With HSE06@PBE, we obtain for CsInO2 (P63/mmc) (at 4 GPa) a calculated VBM–CBM gap of 3.81 eV.
With DFT-PBEsol, we obtain for ScPb2TaO6 (Amm2, No. 38) a bulk modulus B0 of 121 GPa.
Calculations on ordered GaP0.25As0.5Sb0.25 (Amm2, No. 38) with r2SCAN+D3(BJ)-ATM yield a calculated VBM–CBM gap of 0.23 eV.
Calculations on MoCrBi4 (C2, No. 5) ([001] axis strained uniaxially by +3%) with DFT-PBEsol yield an atomic volume of 25.6 Å³/atom.
Calculations on Mn4CoNi5 (P4/mmm, No. 123) with PET-OMat-S (machine-learned potential) (remark: doubtful: it relaxed to a cell whose proportions differ from the given one's by over 8%; without LO-TO splitting) yield a top zone-centre optical mode of 257 1/cm.
With MACE-MPA-0 (machine-learned potential), we obtain for monoclinic BaBiO3 (C2/m, No. 12) (under biaxial strain of -2.4% in the (010) plane) an atomic volume of 16.7 Å³/atom. In the lab, unstrained BaBiO3 (C2/m) shows a volume of 16.35 Å³/atom (diffraction).
With DFT-PBEsol, we obtain for AlGa2N3 (Cmc21, No. 36) ([010] axis strained uniaxially by +3.6%) a calculated Eg^dir of 2.429 eV. Experimentally, AlGa2N3 (alloy, P63mc) has a band gap of 4.09 eV (film, photoluminescence peak).
With TPSS, we obtain for Cs2SnI6 (Fm-3m, No. 225) ([111] axis strained uniaxially by -2.25%) an effective mass of electrons of 0.27 mₑ.
With DFT (r2SCAN), we obtain for Y2HfTiO7 (Cm) an atomic volume of 12.6 Å³/atom.
With SCAN, we obtain for ScGe2SbS5 (P3m1, No. 156) (remark: doubtful: it includes the strain energy of another functional's geometry) a formation enthalpy of -0.75 eV per atom.
With PBE+U, we obtain for AgPbCr2F9 (C2/c) an a of 7.598 Å, a cell parameter along the b axis of 12.52 Å, a lattice constant c of 7.737 Å and a β angle of the conventional unit cell of 94.50 deg.
Calculations on CsCl-type RbBr ([110] axis strained by +2.25%, remaining dimensions unchanged) with DFT-PBE (remark: without LO-TO splitting) yield a top zone-centre optical mode of 62 1/cm. Experimentally, RbBr (Fm-3m) has a highest zone-centre phonon of 88 cm⁻¹ (film, far-infrared transmission).
Calculations on BaPbHf2O6 (Pmm2, No. 25) ([001] axis strained uniaxially by +1.6%) with DFT-PBEsol yield a calculated Eg^dir of 3.704 eV.
Calculations on ordered Bi2S1.5Te1.5 (P2/m, No. 10) with MACE-MPA-0+D3(BJ) (machine-learned potential) yield a bulk modulus B0 of 38 GPa.
Calculations on MgI2O6 (P3) (-0.8% biaxial strain in the (0001) plane) with PBE+D3(BJ) yield an atomic volume of 14.1 Å³/atom.
With PET-OMAD-S+D3(BJ) (machine-learned potential), we obtain for ordered In0.125Ga0.625Al0.25S (P3m1, No. 156) a G_VRH of 23.21 GPa, an aggregate Young's modulus Y (VRH) of 58.70 GPa, a second-order elastic constant C11 of 106.4 GPa, a second-order elastic constant C12 of 35.53 GPa, a second-order elastic constant C13 of 16.01 GPa and a second-order elastic constant C33 of 53.74 GPa.